First-principles data

| Formula | Space group | System | experiment | Theory | Remark | Result |
|---|---|---|---|---|---|---|
| Hg2 Mg4 S1 Te5 | P3m1, No. 156 | at 1 GPa | - | r²SCAN | - | DOS within ~0.4 eV of EF 0.247 states/eV per atom |
| TiBr2Cl | Amm2 | on the lattice of ZrBr2Cl | - | HSE06+D3 | - | average distance from each atom to its closest neighbor 2.487 Å; mean Ti-site bond distance (CN = 8) 2.674 Å |
| Fe1 Ga1 Mn1 W1 | P4₂22, No. 93 | at 15 GPa | - | r2SCAN-L | - | calculated energy band gap 0.0 eV |
| C1 Lu6 N2 | C2/m, No. 12 | - | - | r²SCAN | - | mass per unit volume 10.53 g/cc; average distance from each atom to its closest neighbor 2.353 Å; a 15.02 Å; unit-cell parameter b 3.418 Å; lattice constant c 6.908 Å; cell angle beta (conventional cell) 104.4 deg |
| C₈H₆Se₂ | P2₁/c, No. 14 | - | - | HSE06+D3 | - | volume 13 A^3/atom |
| Al1 As1 | Cmcm, No. 63 | - | Al1 As1 (cubic, F-43m): formation enthalpy = -116.3 kJ/mol (298 K) | DFT-LDA | doubtful | enthalpy of formation -0.3 eV/atom |
| Cu1 Rh1 | Pm3̄m, No. 221 | - | - | optB88-vdW | - | calculated energy band gap 0.0 eV |
| Lu2Si2O7 | C2/m | - | optical gap = 7.15 eV (10 K, exciton peak in synchrotron VUV luminescence excitation) | r²SCAN | - | calculated energy band gap 5.3 eV |
| Ag2CdGeS4 | Pmn21 | - | - | GGA-PBEsol | - | lowest photon energy hν with α ≥ 10 μm⁻¹ 2.247 eV; reflectance at 589 nm 26.22 %; RI at 589 nm 3.047; optical extinction coefficient at a wavelength of 589 nm 0.378; RI at 193 nm 2.186; optical extinction coefficient at a wavelength of 193 nm 1.746 |
| Ga1 Pd2 | C2/m, No. 12 | - | - | HISS | - | calculated energy band gap 0.0 eV |
| LuAlCl6 | C2 | - | - | r2SCAN+D3(BJ) | - | enthalpy of formation -2.2 eV/atom |
| Pd2 Pt7 | P3̄1m, No. 162 | - | - | PET-OMat-S (machine-learned potential) | without LO-TO splitting | ω_max(Γ) 183 cm^-1 |
| Bi1 In1 S3 Sb2 Te3 | Pm, No. 6 | - | - | HSE06+D3(BJ) | - | calculated direct gap Eg,dir 0.826 eV; median energy of optical excitations 2.673 eV |
| chalcopyrite AgGaS₂ | I4̄2d, No. 122 | (100) in-plane biaxial strain of +1.6% | - | HSE | - | me* 0.19 m_e |
| Fe1 Mn2 O6 Ti1 | R3, No. 146 | - | - | HSE | - | net magnetization 0.6 μ_B/atom |
| LiAgIn2Se4 | Ama2 | - | - | SevenNet-0 (machine-learned potential) | - | volume 28 A^3/atom |
| Co4 Ni3 Pd3 | P3m1, No. 156 | +2% [112̄0] uniaxial strain | - | EAM (force field) | - | strain-induced change in total energy 2.158 meV atom⁻¹; uniaxial stress (tension positive) 2.666 GPa |
| Ag1 Hg1 I1 S1 | Pmma, No. 51 | (001) in-plane biaxial strain of +1.6% | Ag1 Hg1 I1 S1 (Pmma): a = 10.159, b = 4.647, c = 9.849 Å (on the paper's own axes); unstrained Ag1 Hg1 I1 S1 (high-temperature orthorhombic): density = 6.7 g/cm³ (X-ray density) | r²SCAN | - | a 10.46 Å; unit-cell parameter b 4.729 Å; lattice constant c 9.743 Å; mass per unit volume 6.441 g/cc; average distance from each atom to its closest neighbor 2.587 Å; shortest bond length from S to its first coordination sphere 2.395 Å |
| Nb2 Pt1 V2 | Cm, No. 8 | - | - | PET-MAD-S 1.6 (machine-learned potential) | - | volume 16 A^3/atom |
| Ge3 Ir2 Ni2 Si1 | Pm, No. 6 | (010) in-plane biaxial strain of -1.5% | - | r²SCAN | - | a 5.166 Å; unit-cell parameter b 3.629 Å; lattice constant c 6.052 Å; mass per unit volume 10.95 g/cc; average distance from each atom to its closest neighbor 2.388 Å; shortest bond length from Si to its first coordination sphere 2.370 Å |
| stillwellite-type CaBPO₅ | - | - | - | GGA-PBEsol | - | calculated direct gap Eg,dir 5.275 eV |
| Ti2Co3Rh3 | R-3m | - | - | PET-OMat-S (machine-learned potential) | - | lowest zone-center optical phonon frequency (negative if imaginary) 112.5 cm^-1 |
| Ge5 Si3 | R3m, No. 160 | - | - | r²SCAN | - | volume 22 A^3/atom |
| Co2 Fe2 In1 | R3̄m, No. 166 | - | - | DFT-LDA | - | volume 12 A^3/atom |